DFT results

PbS (P21/m)
functional: HSE06
atomic volume: 30.6 A^3/atom
observed: PbS (Fm-3m): volume = 25.98 Å³/atom (200 K, diffraction)